DFT results

According to r²SCAN, Ga4O3 [P21/c] has a cell volume per atom of 15.4 Å3/atom.
According to r²SCAN, HfAl4 [Cmcm, #63] (no spin) has a cell volume per atom of 16.7 Å3/atom.
At the r²SCAN level, Cu5O4F [Pma2, #28] shows a cell volume per atom of 11.0 Å3/atom.
At the r²SCAN level, Ca6Sn2O7F2 [P-3, #147] shows a cell volume per atom of 18.4 Å3/atom.
At the r²SCAN level, Ba2WPN5 [Pnma, #62] shows a cell volume per atom of 18.6 Å3/atom.
At the r²SCAN level, PdAl2O4 [P-1] shows a cell volume per atom of 10.3 Å3/atom.
According to r²SCAN, NbCrCo2 [P4/mmm, #123] has a cell volume per atom of 13.4 Å3/atom.
According to r²SCAN, Y5C3P [P21/m] has a cell volume per atom of 19.3 Å3/atom.
According to r²SCAN, La4H7 [P-43m, #215] has a cell volume per atom of 16.5 Å3/atom.
According to r²SCAN, Rh2S3 [R-3c, #167] has a cell volume per atom of 16.3 Å3/atom. In experiments on Rh2S3 (Pbcn), the volume is 15.54 Å³/atom (diffraction).
According to r2SCAN+rVV10, Al2MoTe4 [P-1, #2] has a cell volume per atom of 29.6 Å3/atom.
At the r²SCAN level, HfNb2C3 [P6_3mc, #186] (no spin) shows a cell volume per atom of 11.6 Å3/atom.
At the r²SCAN level, Nb3C3Sb [P4mm, #99] shows a cell volume per atom of 13.4 Å3/atom.
At the r²SCAN level, Ag2MgO2 [P21212] shows a cell volume per atom of 14.2 Å3/atom.
At the r2SCAN+rVV10 level, ScGaTe2Se [Pnma, #62] shows a cell volume per atom of 28.7 Å3/atom.
According to r2SCAN+rVV10, ScSiBi4 [P-1, #2] has a cell volume per atom of 29.7 Å3/atom.
According to r2SCAN+D4, Bi2PoTeSe [P2/m, #10] has a cell volume per atom of 33.9 Å3/atom.
At the r2SCAN+rVV10 level, IF3 [Pnma] shows a cell volume per atom of 17.2 Å3/atom.
According to r²SCAN, SrNiAg [P2_1/m, #11] has a cell volume per atom of 24.1 Å3/atom.
At the GGA-PBEsol level, Ni7Zn [Fm-3m, #225] shows a cell volume per atom of 10.6 Å3/atom.
At the r²SCAN level, Y2Si5 [P1] shows a cell volume per atom of 20.1 Å3/atom.
At the r²SCAN level, Na2OsF7 [Pnma] shows a cell volume per atom of 16.6 Å3/atom.
According to r²SCAN, Li2FeTe2 [C2/m] has a cell volume per atom of 22.6 Å3/atom.
According to r²SCAN, Co3Ni [Pm-3n, #223] has a cell volume per atom of 10.8 Å3/atom.